MgCdZn2S4 (Amm2, No. 38) was studied in DFT (PBEsol) (remark: without LO-TO splitting), where its maximum zone-center phonon frequency (no LO-TO splitting) equals 348 1/cm.
CdHgZn2Te4 (P-42m) was studied in WC (remark: doubtful: it includes the strain energy of another functional's geometry), where its formation energy per atom equals -0.30 eV/atom.
Y3Fe2Cd (P4/mmm, No. 123) was studied in PBEsol+DMFT, where its long-time d-shell moment in the paramagnet (maximum over sites) equals 1.172 μB, its largest instantaneous d-electron local moment equals 2.015 μB and its quasiparticle mass enhancement equals 2.083.
Within DFT (PBEsol), WNiB (Cmcm, No. 63) is found to have a bulk modulus K of 309 GPa.
Within MACE-MPA-0 (machine-learned potential), SrP3 (C2/m, No. 12) (remark: without LO-TO splitting) is found to have a maximum zone-center phonon frequency (no LO-TO splitting) of 365 1/cm.
MoNi4 (I4/m, No. 87) was studied in DFT (r2SCAN), where its formation energy per atom equals -0.04 eV/atom.
Ti2CN (Pnnm, No. 58) (cell parameters taken from Zr2CN) was studied in hybrid DFT (HSE06), where its calculated band gap Eg equals 0.00 eV.
yttrium sulfide fluoride (P63mc, No. 186) was studied in DFT (r2SCAN), where its formation energy per atom equals -3.27 eV/atom.
Ba3S2Se (P-3m1, No. 164) was studied in DFT-LDA, where its average electron effective mass equals 0.40 mₑ.
ordered C2Si0.5Ge2.5 (Cm, No. 8) was studied in DFT-LDA, where its formation energy per atom equals 0.56 eV/atom.
Within DFT (PBEsol), Ba2AlGeP (P21/m, No. 11) (remark: without LO-TO splitting) is found to have a maximum zone-center phonon frequency (no LO-TO splitting) of 336 1/cm.
Ga2AlPAs2 (P3m1, No. 156) ((0001)-plane biaxial strain: +0.75%) was studied in DFT (PBEsol), where its lowest optical phonon frequency at Γ (imaginary shown as negative) equals 56.34 1/cm, its mean phonon thermal conductivity κph at a temperature of 300 K equals 30.21 W/(m K), its lattice thermal conductivity perpendicular to the c axis at 300 K equals 33.18 W/(m K), its phonon thermal conductivity along the c-axis at 300 K equals 24.27 W/(m K) and its average lattice thermal conductivity of the isotopically pure crystal at 300 K equals 30.64 W/(m K).
Within PBEsol+SOC, Mo3PdSe8 (R-3, No. 148) is found to have a total magnetic moment per atom of 0.30 Bohr magnetons per atom.
Within DFT (PBEsol), In3GaNAs3 (P3m1) is found to have a mean atomic volume of 23.3 Å^3/atom.
defect chalcopyrite CdAl2S4 (I-4) was studied in PET-OMAD-S (machine-learned potential), where its mean atomic volume equals 22.1 Å^3/atom. In experiments on it, the volume is 22.82 Å³/atom (diffraction).
Within hybrid DFT (HSE06), Sc4La3GaO12 (P-1) is found to have a calculated band gap Eg of 4.52 eV.
CoNi3 (R-3m, No. 166) ((0001)-plane biaxial strain: +2.4%) was studied in r2SCAN+rVV10, where its mean atomic volume equals 10.8 Å^3/atom.
Hg4ZnSe2Te3 (Imm2, No. 44) (+3% shear, axes [001] and [010]) was studied in PET-OMAD-S (machine-learned potential), where its lowest optical phonon frequency at Γ (imaginary shown as negative) equals 10.87 1/cm.
Within PET-OMAD-S (machine-learned potential), Sn4S2SeTe (Cm, No. 8) (remark: without LO-TO splitting) is found to have a maximum zone-center phonon frequency (no LO-TO splitting) of 185 1/cm.
TiTa2C3 (Immm) (on the lattice of HfTa2C3) was studied in TM, where its density of states within about 0.2 eV of the Fermi energy equals 0.320 states/eV per atom.
Within rVV10, CdI2-type hafnium disulphide (+1.5% shear, axes [1-100] and [11-20]) (remark: without LO-TO splitting) is found to have a maximum zone-center phonon frequency (no LO-TO splitting) of 323 1/cm. As measured, unstrained HfS2 (1T, P-3m1) has a highest zone-centre phonon of 340.2 cm⁻¹ (300 K, Raman scattering).
Within HISS, LaAu2AgAl2 (P-3m1, No. 164) (cell parameters taken from SrAu2AgAl2) is found to have a calculated band gap Eg of 0.00 eV.
Within hybrid DFT (HSE06), AgCd2AlO4 (I-42m, No. 121) is found to have a mean atomic volume of 14.4 Å^3/atom.
Within DFT (r2SCAN), polar orthorhombic hafnium dioxide (Pca21, No. 29) ((100)-plane biaxial strain: +2%) is found to have a largest Hf–ligand distance in the first coordination shell of 2.263 angstrom and an out-of-plane strain normal to (100) of -1.306 %.
Cu3Au3As2 (Fmmm, No. 69) was studied in DFT-LDA, where its hole eff. mass (directional harmonic avg.) equals 0.439 mₑ.
In3GaN3Sb (Cm, No. 8) was studied in SevenNet-0 (machine-learned potential), where its highest zone-center phonon frequency of the computed cell equals 516.5 1/cm.
Within DFT (PBEsol), Ca4AsPO (I4mm, No. 107) (remark: doubtful: two programs disagree under PBEsol) is found to have a hole eff. mass (directional harmonic avg.) of 0.372 mₑ.
Within DFT (PBEsol), ordered Sc0.5Al0.5N (Pmmn, No. 59) (uniaxially strained by +3% along [100], zero transverse strain) is found to have an E(ε) − E(0) of 13.07 meV/atom and a σ (uniaxial, tension positive) of 14.11 GPa.
Within DFT (PBEsol), SnSiO4 (I-4) is found to have a formation energy per atom of -2.06 eV/atom.
ordered WSe1.5Te0.5 (Imm2, No. 44) was studied in vdW-DF-C09 (remark: doubtful: it includes the strain energy of another functional's geometry), where its formation energy per atom equals -0.35 eV/atom.
TaCu (Pmmn, No. 59) was studied in DFT (r2SCAN), where its formation energy per atom equals 0.09 eV/atom.
Be4ZnCd3Se8 (P1) was studied in DFT (r2SCAN), where its average high-frequency dielectric constant equals 6.056 and its polarization-averaged long-wavelength refractive index equals 2.461.